At the PBEsol level, titanium tungsten oxide (TiWO₅) (space group No. 107) (remark: doubtful) shows a me* of 0.37 mₑ. According to PBE, manganese platinum silicide (Mn₃Pt₂Si) (space group No. 122) has a formation energy from the elements of -0.29 eV/atom. At the LDA level, ordered Cd₀.₂₅Zn₀.₇₅O (space group No. 8) (remark: doubtful: it includes the strain energy of another functional's geometry) shows a formation energy from the elements of -1.47 eV/atom. At the PBEsol level, aluminum oxide (Al₂O₃) (space group No. 148) (under biaxial strain of +0.8% in the (0001) plane) shows a strain along the (0001) plane normal of -0.366 %. At the vdW-DF-cx level, ordered Ga₀.₅Al₁.₅S₃ (space group No. 148) shows an orientationally averaged effective hole mass (harmonic average) of 0.702 mₑ. At the BLYP+D3 level, CdZnSeTe (space group No. 25) (under biaxial strain of -0.8% in the (100) plane) (remark: without LO-TO splitting) shows a maximum zone-center phonon frequency (no LO-TO splitting) of 194 cm⁻¹. Measurements on Na2SrGeS4 (R3c) find a band gap of 3.8 eV (powder, optical absorption edge). According to r2SCAN, Na₂SrGeS₄ (space group No. 121) has a theoretical direct gap Eg,dir of 2.951 eV. At the PW91 level, 2H-GaSb (-1.5% strain applied along the [112̄0] axis) shows an energy relative to the unstrained structure of 1.585 meV per atom and a σ (uniaxial, tension positive) of -1.187 GPa.